## Fe8Co7Ni (space group P4/mmm)
PBE results
V/N: 11.5 A^3/atom

## KAsO3 (space group Fd-3m), at 8 GPa
PBE results
V/N: 12.1 A^3/atom
observed: KAsO3 (P21/c) at ambient pressure: volume = 17.39 Å³/atom (300 K, diffraction)

## Al3 In2 N7 Sc2 (space group R3m, No. 160), under biaxial strain of -3% in the (0001) plane
CHGNet 0.3.0 (machine-learned potential) results
V/N: 10.2 A^3/atom

## wurtzite AlN (space group P6_3mc, No. 186), under biaxial strain of -0.8% in the (10-10) plane
PBE+D3(BJ) results
V/N: 10.3 A^3/atom
observed: unstrained AlN (P63mc): volume = 10.43 Å³/atom (diffraction)

## BN (space group F-43m), at 4.5 GPa
PET-OMAD-S (machine-learned potential) results
V/N: 5.8 A^3/atom
observed: BN (F-43m) at ambient pressure: volume = 5.91 Å³/atom (diffraction)

## ilmenite-type LiNbO3 (space group R-3), at 12 GPa
WC results
V/N: 9.9 A^3/atom
observed: LiNbO3 (R-3) at ambient pressure: volume = 11.26 Å³/atom (diffraction)

## W2MoS9 (space group Cmmm)
PBE results
V/N: 27.9 A^3/atom

## Ga1 N7 Sc3 Y3 (space group R3m, No. 160)
PET-OMat-S (machine-learned potential) results
V/N: 12.6 A^3/atom